According to MACE-MPA-0 (machine-learned potential), SrRu2S4O2 (C2) (+2% biaxial strain in the (001) plane, other dimensions held) (remark: doubtful: it relaxed to a cell whose proportions differ from the given one's by over 8%) has a lowest optical phonon at the zone centre (negative if imaginary) of -51.77 cm⁻¹.
At the DFT (PBEsol) level, triclinic ordered PtI0.75Br1.25 (P1, #1) (remark: doubtful) shows a static permittivity of 10.5.
According to DFT-LDA, tetragonal Al2 Ir1 Mo1 Ru2 (I4mm, #107) (remark: doubtful: it includes the strain energy of another functional's geometry) has an energy of mixing from MoIr3Al2 and MoRu3Al2 in the P4/mmm structure of -22.75 meV/atom.
At the rVV10 level, rhombohedral Ni1 Te1 (R-3m, #166) (uniaxial strain ε = +1% along [1-100]) shows a density of states within about 0.2 eV of the Fermi level of 0.752 states/eV per atom, a mean Fermi velocity of 4.592 10⁵ m/s, an energy relative to the unstrained cell of 0.490 meV/atom and a uniaxial stress, positive in tension of 0.648 GPa.
At the PBEsol+DMFT level, orthorhombic Mg3 Mo1 N4 (Pmn2_1, #31) shows a largest lasting moment of a d shell in the paramagnet of 0.000 μB and a largest instantaneous moment of a d shell of 1.648 μB.
When O2 Sr1 (I4/mmm) is measured, the volume is 13.76 Å³/atom (diffraction). At the DFT-LDA level, orthorhombic O2 Sr1 (Cmcm, #63) shows a volume of 16.3 Å³/atom.
In the lab, Ag3 Al2 La1 (P6/mmm) shows a volume of 20.21 Å³/atom (diffraction). According to HSE06 hybrid DFT, hexagonal Ag3 Al2 La1 (P6/mmm, #191) has a volume of 20.5 Å³/atom.
According to BLYP, hexagonal C3 Mo1 Ta1 W1 (P-6, #174) (remark: doubtful: it includes the strain energy of another functional's geometry) has an energy of formation of -0.23 eV/atom.
Measurements on unstrained WS2 (3R, R3m) find a smallest direct gap of 2.06 eV (77 K, A exciton transition energy, exciton binding not added). According to DD-RSH-CAM, 3R-WS2 (R3m) (+6.75% shear strain between [11-20] and [0001]) has a theoretical smallest direct gap of 2.479 eV.
According to r2SCAN meta-GGA, B2 TiCo (+3% biaxial strain parallel to (110)) has a net moment of 0.44 μB/atom.
According to r2SCAN meta-GGA, monoclinic Al1 As1 B3 N3 (Cm, #8) (remark: without LO-TO splitting) has a top optical phonon of 982 cm-1.
According to DFT (PBEsol), hexagonal C2 Cd1 S1 Sc4 (P-6m2, #187) has a density of states within about 0.2 eV of the Fermi level of 0.619 states/eV per atom, a shear modulus (Hill average) of 39.65 GPa, a Young's modulus (Hill average) of 104.2 GPa, an elastic constant C11 of 200.3 GPa, an elastic constant C12 of 61.64 GPa and an elastic constant C13 of 39.90 GPa.